Formula; Space group; Case; Method; Remark; Result; experimental value
Co1 Fe1 Si1; P-62m; neutral Fe_Co, 27-atom cell; r²SCAN; -; "mean outward shift of the defect site's first shell of neighbours 0.079 Å; largest shift of a host atom 0.187 Å"; -
U2IrC2; I4/mmm; neutral Ir-on-U antisite, 25-atom cell; PBEsol+SOC; doubtful; "density of states within about 0.4 eV of the Fermi level 1.512 states/eV per atom; net spin moment of the cell 3.628 μB; largest spin moment on one atom 0.527 μB; largest orbital moment on one atom, in size 0.511 μB"; -
Al1 B8 Mg2 Ta1; P6/mmm; neutral V_Al, 48-atom cell, from the pure elements; vdW-DF-cx; doubtful: it includes the strain energy of another functional's geometry; formation energy 2.41 eV; -
Au2 Zr1; I4/mmm; (100) facet, 5.3 Å film; GGA-PBEsol; -; surface energy 1.99 J/m2; -
Ge2 Hf2 Ru1; P4/mbm; (100) facet, 6.4 Å film; GGA-PBEsol; -; surface energy 2.12 J/m2; -
K1 N2 Ta1; I-42d; neutral V_Ta, 32-atom cell; r²SCAN+D3(BJ)-ATM; -; "net spin moment of the cell 5 μB; largest spin moment on one atom 0.775 μB"; -
C2 N2 Ta1 Ti3; R-3m; neutral Hᵢ, 32-atom cell; optB86b-vdW; -; density of states within about 0.4 eV of the Fermi level 0.361 states/eV per atom; -
Ag2 Ca1 Ga1 S4; I-42m; (100) facet, 16.9 Å film; HSE; -; density of states within about 0.2 eV of the Fermi level 0.257 states/eV per atom; -
Co4 Fe5 Pd1; P4/m; (110) facet, 9.0 Å film; r²SCAN; -; "density of states within about 0.2 eV of the Fermi level 0.517 states/eV per atom; spin polarisation near the Fermi level -47.25 %; largest spin moment on one atom 3.318 μB"; -
Gd4Sb3; I-43d; Sr substituting for Gd, 1 in 16; HSE; -; "density of states within about 0.4 eV of the Fermi level 0.291 states/eV per atom; spin polarisation near the Fermi level 81.25 %; net spin moment of the cell 116 μB; largest spin moment on one atom 7.470 μB"; -
hexagonal CsVCl3; P63/mmc; -; PET-OMat-S+D3(BJ) (machine-learned potential); not the ground state; volume 27.5 Å³/atom; volume 26.79 Å³/atom (diffraction)
AgCu5; Cmmm; (010) surface, 10.9 Å film; HISS; -; work function 4.40 eV; -
Ir1 K1 S2; R-3m; (11-20) facet, 3.7 Å film; r²SCAN+D3(BJ); -; work function 2.72 eV; -
Sc4Zn; I4/mmm; (101) surface, 9.6 Å film; HSE12; -; density of states within about 0.2 eV of the Fermi level 0.657 states/eV per atom; -
chalcopyrite ZGP; I-42d; Pt_Ge, 1 in 8; rev-vdW-DF2; -; "calculated widest gap near the Fermi level 0.306 eV; calculated gap between filled and empty levels 0.000 eV"; undoped ZnGeP2 (chalcopyrite, I-42d): band gap 2.2 eV (298 K)
ordered Hf₀.₅Zr₀.₅GeO₄; P-1; -; r²SCAN; -; "hole mass (harmonic mean over directions) 1.871 m_e; energy of mixing from ZrGeO4 and HfGeO4 in the P21/c structure 0.714 meV/atom"; -
ScHf2N3; P-3m1; (10-10) surface, 11.0 Å film; r²SCAN; -; "mean distance to the nearest neighbour 2.129 Å; distance between the film's outermost nuclei 9.858 Å; shortest distance between two atoms 1.952 Å"; -
Ag1 Au5; P4/mmm; Pt_Ag, 1 in 4; HISS; -; density of states within about 0.4 eV of the Fermi level 0.220 states/eV per atom; -
Hg1 S1 Se2 Zn2; P3m1; neutral S_Se (next to 3 Hg and 1 Zn), 24-atom cell, from the pure elements; HSE; -; formation energy -0.09 eV; -
Mg3BN3; P63/mmc; W substituting for Mg (3-fold site), 1 in 24; r²SCAN; -; substitution energy 4.89 eV; -
I3 K2 Rb1; Immm; (010) facet, 10.7 Å film; HSE; -; ionization energy 6.31 eV; -
Li2BaNb2O7; I4/mmm; neutral Li-on-Nb antisite, 24-atom cell; GGA-PBEsol; -; "mean outward shift of the defect site's first shell of neighbours 0.063 Å; largest shift of a host atom 0.194 Å"; -
Ba3Ru2O7; I4/mmm; neutral Ru vacancy, 24-atom cell, from the pure elements; GGA-PBEsol; doubtful; formation energy 2.70 eV; -
Bi2 C1 Sc2 Ti2; -; (001) slab, about 15 Å thick (on the ordered crystal's own axes), with La for the outermost Sc; GGA-PBEsol; -; "mean distance to the nearest neighbour 2.454 Å; height between the outermost atoms 12.76 Å; distance from a replaced site to the nearest atom of the rest of the film 2.597 Å"; -
TiCuAl; P-6m2; -; PET-OMat-S (machine-learned potential); -; "shear modulus (Hill average) 67.50 GPa; Young's modulus (Hill average) 168.7 GPa; elastic constant C11 221.2 GPa; elastic constant C12 70.76 GPa; elastic constant C13 68.66 GPa; elastic constant C33 161.8 GPa"; -
α-sodium aluminium hydride; -; (101) facet, 4.5 Å film; HISS; -; ionization energy 7.73 eV; -
In1 Si1 Te3; P-31m; free-standing 2D crystal, 1 layer; evGW0@r²SCAN; -; calculated smallest direct gap 2.129 eV; -
ordered GaP₀.₅As₀.₅; -; (010) slab, about 14 Å thick ({11-20} on the underlying hexagonal axes); HSE; -; calculated smallest direct gap 1.390 eV; -
Po1 Y1; Fm-3m; (001) facet, 12.5 Å film; r²SCAN; -; density of states within about 0.2 eV of the Fermi level 0.627 states/eV per atom; -
Ti₂AlC MAX phase; P6₃/mmc; Li_Al, 1 in 8; HSE; -; density of states within about 0.4 eV of the Fermi level 0.345 states/eV per atom; -
Ta2Pd4Hg3; C2/m; -; r²SCAN; -; calculated band gap 0.00 eV; -
Al4 Mg2 Sr3; C2/m; (010) facet, 9.6 Å film; SevenNet-0 (machine-learned potential); -; surface energy 0.51 J/m2; -